Experimentally, Ni2In3 (P-3m1) has a formation enthalpy of -103.6 kJ/mol (298.15 K, experimental value quoted from Schmid). trigonal Ni2In3 (#164) was studied in r2SCAN meta-GGA (remark: doubtful: it includes the strain energy of another functional's geometry), where its formation energy per atom equals -0.22 eV per atom.

Experiment gives MgTiO3 (geikielite, rhombohedral, R-3) a formation enthalpy of -1573 kJ/mol (298 K). Within MACE-MPA-0 (machine-learned potential), LiNbO3-type magnesium titanate (#161) is found to have a formation energy per atom of -3.09 eV per atom.

Within r2SCAN meta-GGA, orthorhombic YScGaN3 (#44) is found to have a formation energy per atom of -1.35 eV per atom.

orthorhombic PbSnS2 (#25) was studied in DFT (PBEsol), where its formation energy per atom equals -0.50 eV per atom.